HfNb5N6 (P-6m2), in the HfZr5N6 lattice by LDA (VWN) -> computed bandgap 0.00 eV
ordered BaZr0.5Ti0.5O3 (P4/mmm) by DFT-PBEsol -> computed bandgap 1.80 eV; vs measured: BaZr0.5Ti0.5O3 (alloy, Pm-3m): band gap = 3.3 eV (diffuse reflectance)
Cd4Hg2S5Te (P3m1) by DFT (r2SCAN) -> computed bandgap 0.00 eV
luzonite Ga0.75Al0.25As (P-43m), biaxial ε_∥ = +2.4%, (001) plane by WC -> computed bandgap 0.39 eV; vs measured: Ga0.75Al0.25As (alloy, F-43m): band gap = 1.81 eV (film, 300 K, direct, reflectivity)
NiSnH3 (Cmcm) by PBE+D3(BJ) -> computed bandgap 0.00 eV
demicheleite-(Br) (bismuth sulfobromide) (Pnma), biaxial ε_∥ = +1.5%, (100) plane by HSE06@PBE -> computed bandgap 2.55 eV; vs measured: unstrained BiSBr (SbSI type, Pnma): band gap = 1.88 eV
SrAl2ZrO6 (P4/mmm) by HSE06@PBE -> computed bandgap 3.63 eV
RuIn3 (P42/mnm), uniaxial strain ε = +3% along [001] by revPBE -> computed bandgap 0.30 eV
Ti3V3GeSi2 (P-6) by DFT (LDA) -> computed bandgap 0.00 eV
lead chloride (P42/mnm), in the PbBr2 lattice by PBE0@PBE -> computed bandgap 4.86 eV; vs measured: unstrained PbCl2 (orthorhombic, Pnma): band gap = 4.86 eV (5 K, from n=1 and n=2 excitons, assumed hydrogenic, exciton series)
KTaO3 (Pm-3m), started as R3c by HSE06@PBE -> computed bandgap 3.94 eV; vs measured: band gap = 3.5 eV (perovskite)
wurtzite CdSe (P63mc) by PW91 -> computed bandgap 0.52 eV; vs measured: band gap = 1.7 eV (300 K)
Sn5MgO6 (P4mm), +2.25% biaxial strain in the (001) plane by HSE06@PBE -> computed bandgap 1.29 eV
YGa4AlN6 (P3m1) by HSE06@PBE -> computed bandgap 2.89 eV
PbAl2ZrO6 (R32) by HSE06@PBE -> computed bandgap 3.73 eV
ditungsten carbide (Pbcn), biaxial ε_∥ = -1.6%, (001) plane by DFT-PBE -> computed bandgap 0.00 eV; vs measured: unstrained W2C (orthorhombic, Pbcn): band gap = 0 eV (metallic, no gap)
ordered CdSe0.5Te0.5 (P3m1) by HSE06@PBE -> computed bandgap 0.81 eV
gamma-Ca2SiO4 (Pnma), +2.4% biaxial strain in the (010) plane by HSE06@PBE -> computed bandgap 5.92 eV
cubic zirconia, at 12 GPa by GW (G0W0@LDA) -> computed bandgap 5.19 eV; vs measured: ZrO2 (cubic fluorite, Fm-3m) at ambient pressure: band gap = 5.8 eV (indirect)
Sc2InN3 (P-3m1), on the lattice of Sc2GaN3 by GW (G0W0@PBE) -> computed bandgap 1.93 eV
Mn2NF (R-3m) by revPBE (remark: not the ground state) -> computed bandgap 0.00 eV
cesium tetrachloromercurate (P21), biaxial ε_∥ = +1.6%, (010) plane by PBEsol+D3(BJ) (remark: doubtful: it relaxed to a cell whose proportions differ from the given one's by over 8%) -> computed bandgap 2.77 eV
ordered K1.5Na0.5CrO4 (P-3m1) by DFT-PBE -> computed bandgap 2.91 eV
germanium telluride, two-dimensional (2D) nanosheet by DFT-PBEsol -> computed bandgap 0.61 eV